La4FeSb2Se10 (Pbcm): calculated and measured properties

Volume: calculated: r2SCAN0 25.72 Å³/atom; DFT (PBEsol) 24.17 Å³/atom; r2SCAN+D4 25.35 Å³/atom; DFT-LDA 23.51 Å³/atom; PBE0 25.55 Å³/atom; HSE06 hybrid DFT 25.52 Å³/atom; DFT (PBE) 25.61 Å³/atom; revPBE 26.32 Å³/atom; PBE+U 25.91 Å³/atom; BLYP 27.86 Å³/atom; r2SCAN meta-GGA 25.73 Å³/atom; B3LYP 27.36 Å³/atom; r2SCANh 25.74 Å³/atom; HSEsol 24.62 Å³/atom | measured: 25.19 Å³/atom (293 K, diffraction)